Within r2SCAN, tetragonal HfTiTaNb (P4mm) is found to have a ΔE_f of 0.1 eV/atom. orthorhombic ScMg5Cu6 (Cmmm) was studied in r2SCAN, where its ρ × λ (worst axis) equals 15.6 ×10⁻¹⁶ Ω m². Ca10(AsO4)6(CO3) (P1) was studied in r2SCAN, where its hole effective mass along [100] equals 37 mₑ. orthorhombic ordered Ta0.5Nb0.5W7 (Cmmm) was studied in r2SCAN, where its unscreened Drude ħω_p equals 6.79 eV, its minimum Drude plasma frequency over polarization directions equals 6.72 eV, its Q_LSP (−ε′/ε″) at 633 nm equals 0.04, its solar absorptivity of the opaque material equals 38 %, its light transmittance τ_v of a 10 nm layer equals 19 % and its hyperbolic window width equals 0.00 eV. SrNiIn (C2/m) was studied in r2SCAN, where its average Bader charge of Sr equals 1.31 e, its average Bader charge of Ni equals -0.74 e and its average Bader charge of In equals -0.58 e. trigonal Ti3Fe8Pt (P3m1) was studied in r2SCAN, where its Ti 3d partial density of states at the Fermi level per eV per Ti atom equals 0.79, its Fe 3d partial density of states at the Fermi level per eV per Fe atom equals 0.59 and its Pt 5d partial density of states at the Fermi level per eV per Pt atom equals 0.44. Dy3(SeO3)4F (P63mc) was studied in r2SCAN (remark: 4f levels left out), where its computed VBM–CBM gap equals 4.4 eV. Within r2SCAN shifted to the HSE06 gap, monoclinic LiScSi2O6 (C2/c) is found to have a refractive index at 589 nm in a direction 55° from the a axis of 1.68, a n_b(589 nm) of 1.69 and an index of refraction at 589 nm for light polarized 35° from the c-axis of 1.69. Measurements on it find a refractive index of 1.702 (at 589 nm, least principal value, optical measurement).